Calculated properties

Cs2HgF4 (I4/mmm), +1.5% biaxial strain in the (001) plane
functional: DFT (LDA)
calculated band gap: 2.06 eV

ordered W0.5Mo0.5O3 (#38), -2% biaxial strain in the (001) plane
functional: HSE06@PBE
calculated band gap: 3.17 eV

TlInNP (R3m), at 1.5 GPa
functional: PBE+D3(BJ)
calculated band gap: 0.00 eV

Cu2 Ge1 O4 (#121), on the lattice of Cu2SiO4
functional: DFT-HSE06
calculated band gap: 0.00 eV

Cu1 O4 Sn3 (#99), at 1.5 GPa
functional: DFT (LDA)
calculated band gap: 0.00 eV

Ag3Cu3Sn2 (Pm), +1% uniaxial strain along [001]
functional: DFT-PBEsol
calculated band gap: 0.00 eV

Ge2 Mg1 O5 Sn1 (#156)
functional: DFT (LDA)
remark: doubtful: the gap is so narrow that the bands may be crossed or inverted
calculated band gap: 0.10 eV

MgCd2Zn5Se8 (P3m1)
functional: DFT-PBE
calculated band gap: 0.88 eV

Sn3GeO4 (Cm), at 4 GPa
functional: HSE06@PBE
calculated band gap: 1.81 eV

HgCd5Se5Te (Cm)
functional: DFT-PBEsol
remark: doubtful: the gap is so narrow that the bands may be crossed or inverted
calculated band gap: 0.09 eV

Hf2 O8 Si1 Sn1 (#119), +2% biaxial strain in the (100) plane, other dimensions held
functional: DFT-PBE
calculated band gap: 2.84 eV

Nb1 Ni2 Sc1 (#6), +2.4% uniaxial strain along [100]
functional: DFT-PBE
calculated band gap: 0.00 eV

cesium magnesium trichloride (CsMgCl3) (#166)
functional: PW91
calculated band gap: 5.14 eV
measured: CsMgCl3 (P63/mmc): band gap = 8.5 eV

ZB gallium(III) arsenide
functional: DFT-HSE06
calculated band gap: 1.36 eV
measured: band gap = 1.42 eV (300 K)

Mo3Ti4N7 (C2/m), on the lattice of Zr3Ti4N7
functional: DFT-PBEsol
calculated band gap: 0.00 eV

tetragonal hafnia
functional: HSE06@PBE
calculated band gap: 6.36 eV
measured: HfO2 (amorphous): band gap = 5.7 eV (electron energy loss spectroscopy)

Ge2 O8 Pb1 Si1 (#3), on the lattice of SnGe2SiO8
functional: SCAN
calculated band gap: 1.67 eV

B1 In2 Sb3 (#44), -1.2% uniaxial strain along [001]
functional: r2SCAN+D4
calculated band gap: 0.00 eV

Ba3 O4 Sn1, free-standing 2D crystal, -1% uniaxial strain along a shortest lattice vector
functional: HSE06@PBE
calculated band gap: 1.12 eV

cubic cesium lead tribromide, at 0.5 GPa
functional: GW (G0W0@PBE)
calculated band gap: 2.62 eV

BiAs3Se2Te4, sheet
functional: DFT-HSE06
calculated band gap: 0.98 eV

O6 Sn2 Ti1 Zr1 (#99)
functional: DFT-PBE
calculated band gap: 1.62 eV

O6 Pb1 Sr1 Ti2 (#25)
functional: LDA (VWN)
calculated band gap: 2.01 eV
measured: Pb0.5Sr0.5TiO3 (alloy): optical gap = 3.55 eV (film)

Au3 Pd1 Sn4 (#164)
functional: revPBE
calculated band gap: 0.00 eV